First-principles data

Within r²SCAN+U, CuTeF6 [Cc, No. 9] is found to have a V/N of 14.3 Å3/atom. Ti5C4O [Immm, No. 71] was studied in r2SCAN, where its V/N equals 10.1 Å3/atom. SrCaZn2 [P4/mmm] was studied in r2SCAN, where its V/N equals 26.9 Å3/atom. Pa2OBr8 [Immm, No. 71] was studied in r²SCAN+rVV10, where its V/N equals 37.1 Å3/atom. Within r2SCAN, Ba3Ga4Sn7 [C2/m, No. 12] is found to have a V/N of 28.4 Å3/atom. RhBi2 [P-1, No. 2] was studied in r²SCAN+rVV10, where its V/N equals 25.4 Å3/atom. When RhBi2 (P21/c) is measured, the volume is 24.14 Å³/atom (diffraction). Within r²SCAN+U+rVV10, RbTlNiCl6 [P312, No. 149] is found to have a V/N of 29.2 Å3/atom. NbNi4Zn5 [P4/mmm, No. 123] was studied in r2SCAN, where its V/N equals 12.4 Å3/atom. Zr5As2Te4 [R-3m] was studied in r²SCAN+rVV10, where its V/N equals 24.4 Å3/atom. Au7Sn [C2/m] was studied in r2SCAN, where its V/N equals 18.2 Å3/atom. KMg2ReN4 [Pmn21] was studied in r2SCAN, where its V/N equals 14.7 Å3/atom. Within r²SCAN+rVV10, C14H17ClN2OS2 [P-1, No. 2] is found to have a V/N of 9.8 Å3/atom. Ti8NbBi2 [C2/m, No. 12] was studied in r2SCAN, where its V/N equals 18.7 Å3/atom. Within r2SCAN, Hf3NiPt2Zn3 [P-62m, No. 189] is found to have a V/N of 16.4 Å3/atom. Within r2SCAN, PrCoSi [P4/nmm, No. 129] is found to have a V/N of 19.5 Å3/atom. Within r²SCAN+rVV10, vanadium diselenide (VSe2) [Cmce, No. 64] is found to have a V/N of 20.7 Å3/atom. CsPd2Te3 [P-3m1, No. 164] was studied in r²SCAN+rVV10, where its V/N equals 32.9 Å3/atom. Ti6Ni16Ge7 [Fm-3m, No. 225] was studied in r2SCAN, where its V/N equals 12.4 Å3/atom. Sr2Ir4Ga3Ge [P-4m2, No. 115] was studied in r2SCAN, where its V/N equals 19.1 Å3/atom. Within r²SCAN+rVV10, Rb2MoSe2S [C2/m, No. 12] is found to have a V/N of 32.8 Å3/atom. Within r²SCAN+U, PmPuO4 [R-3m] is found to have a V/N of 13.2 Å3/atom. Mg3InGa7 [Cmcm, No. 63] was studied in r2SCAN, where its V/N equals 20.0 Å3/atom. Within r²SCAN+U+rVV10, Rb2VIBr5 [Imm2, No. 44] is found to have a V/N of 32.4 Å3/atom. Within r2SCAN, SrSb2B4O12 [C2/c, No. 15] is found to have a V/N of 11.6 Å3/atom. Mg2Pd3Al9 [C2/c, No. 15] was studied in r2SCAN, where its V/N equals 16.4 Å3/atom. Ni5PdB2 [Immm, No. 71] was studied in r2SCAN, where its V/N equals 10.1 Å3/atom. Within r²SCAN+rVV10, Y4Se3S2 [C2/m] is found to have a V/N of 25.3 Å3/atom. SrSiAs2 [I-42d, No. 122] was studied in r²SCAN+rVV10, where its V/N equals 25.1 Å3/atom. Within r²SCAN+rVV10, C15H10O3 [Cc, No. 9] is found to have a V/N of 9.4 Å3/atom. Within r2SCAN, NbCoRuZn [F-43m, No. 216] is found to have a V/N of 13.7 Å3/atom. Mg2Ga2Sn [P4/mbm, No. 127] was studied in r2SCAN, where its V/N equals 20.4 Å3/atom. Within r2SCAN, ZrMn2C2 [P-3m1, No. 164] is found to have a V/N of 10.9 Å3/atom.